Nb6AlIn (Pm-3) | PBE | DOS within ~0.2 eV of EF 1.496 states/eV per atom
O6Pb2TiZr (Pmm2) | r2SCAN | calculated electronic band gap 2.7 eV
AsNbPTa (Imm2), -2% biaxial strain in the (001) plane | PBE | distance from arsenic to the furthest atom in its first coordination sphere 2.615 angstrom | lattice strain Δd/d0 of the (001) planes 2.091 %
Bi2Se4Sn (I-4m2) | PBE | average volume per atom 30 Å³/atom
AlGa5N6 (R3) | PBE0@PBE | calculated Eg^dir 3.997 eV
Sc3InN4 (R-3m) | PBE | average volume per atom 12 Å³/atom
Ge2Ni2Th (I4/mmm), +1.5% biaxial strain in the (001) plane | LAK | DOS within ~0.2 eV of EF 0.506 states/eV per atom
CsCl-type HfRu | MACE-MPA-0 (machine-learned potential) | ΔHf -0.8 eV atom⁻¹; vs measured: formation enthalpy -183.6 kJ/mol (calorimetry)
defect chalcopyrite CdGa2Te4 (I-4) | PBE+D3(BJ) | calculated electronic band gap 1.1 eV
AlGa2InSb4 (R3m) | PBE | average volume per atom 32 Å³/atom
ScInN2 (P3m1) | PBEsol | ΔHf -0.9 eV atom⁻¹
HfSSe (R3m) | PBE+D3(BJ) | average volume per atom 23 Å³/atom